We ran r²SCAN+rVV10 on BiCdO₂Br in I4mm and found that its V/N is 18.8 Å³ per atom.
We ran PBE on KV2Se4 in P-1 and found that its V/N is 25.1 Å³ per atom.
When Fe₂Ir intermetallic in I4₁/amd is calculated with r2SCAN, the V/N is 13.0 Å³ per atom.
We ran PBE on cesium silver niobium selenide (Cs₂AgNbSe₄) in Fddd and found that its V/N is 37.1 Å³ per atom. In the lab, it shows a volume of 34.89 Å³/atom (diffraction).
When tantalum iron germanide (TaFeGe) in P4/nmm is calculated with r2SCAN, the V/N is 14.7 Å³ per atom.
We ran PBE on Eu₂Mn₂S₃I₂ in P3̄m1 and found that its V/N is 31.4 Å³ per atom.
When BaGd2O4 in Pnma is calculated with HSE06, the V/N is 16.1 Å³ per atom.
We ran r2SCAN on lithium rhodium fluoride (Li₄RhF₇) in F4̄3m and found that its V/N is 12.0 Å³ per atom.